Calculated properties

Mg2Sc2MoWO8 [C2/m], -0.75% uniaxial strain along [010] / HSE06 (remark: not the ground state) / longest O–neighbour distance in the first coordination sphere: 2.138 Å / mean ε_trans: 0.251 %
Rb2ScGaBr6 [R-3] / WC / mean atomic volume: 33.4 Å^3/atom
GaPO2Se2 [P1] / r²SCAN / harmonic mean of the directional hole effective masses: 1.003 mₑ
tantalum tungsten tin telluride Ta2WSnTe8 [P3m1] / HSE06 / density of states within about 0.4 eV of the Fermi energy: 0.461 states/eV per atom
Ba4N2HBr [R-3m] / MACE-MPA-0 (machine-learned potential) / E_f: -0.90 eV atom⁻¹
SnSiS2Se2 [C2] / r²SCAN / effective mass of electrons: 0.88 mₑ
Mg2Al3GaO8 [Cm] / MACE-MPA-0+D3(BJ) (machine-learned potential) / incompressibility: 209 GPa
TiSi3C4 [Amm2] / PBEsol / calculated band gap: 1.39 eV
Al5N2As3 [Imm2], on the lattice of Ga5N2As3 / HSE06 / calculated band gap: 0.00 eV
potassium bismuth oxide KBiO2 [C2/c] / r²SCAN / mean atomic volume: 19.1 Å^3/atom [expt.: volume 18.92 Å³/atom (diffraction)]
Pb4SnS3Se2 [Imm2], -2% biaxial strain in the (100) plane / GW (G₀W₀@HSE06) (remark: doubtful: the gap is so narrow that the bands may be crossed or inverted) / calculated direct band gap: 0.329 eV
L12 Pt3Ag [Pm-3m], -1% uniaxial strain along [110] / r²SCAN (remark: without LO-TO splitting) / maximum zone-center phonon frequency (no LO-TO splitting): 202 cm⁻¹
In-Au-Bi compound InAu2Bi [Pm] / MACE-MPA-0 (machine-learned potential) (remark: doubtful: it relaxed to a cell whose proportions differ from the given one's by over 8%) / incompressibility: 64 GPa
Ti-Zn-Ga compound Ti3Zn2Ga [P4/mmm] / LAK / E_f: -0.27 eV atom⁻¹
zirconium nitride [P63/mmc] / PET-OMAD-S (machine-learned potential) / shear modulus (VRH average): 144.3 GPa / Hill-averaged Young's modulus: 356.6 GPa / C11: 420.8 GPa / C12: 143.2 GPa / C13: 112.1 GPa / C33: 450.5 GPa [expt.: ZrN (cubic rocksalt, Fm-3m): shear modulus 157 GPa; ZrN (fcc, Fm-3m): Young's modulus 510 GPa]
Ru-Rh-Ag compound Ru4RhAg [P-6m2] / r²SCAN / ρλ along the c-axis: 12.98 10⁻¹⁶ Ω m²